In experiments on ZrSiS (P4/nmm), the volume is 16.86 Å³/atom (diffraction). When zirconium silicon sulfide [P4/nmm, No. 129] is calculated with vdW-DF2, the volume is 18.5 Å3/atom. In the lab, CuGaSe2 (I-42d) shows a band gap of 1.66 eV (bulk sample grown by CVD). We ran DFT-r2SCAN on chalcopyrite copper gallium diselenide and found that its theoretical VBM–CBM gap is 0.57 eV.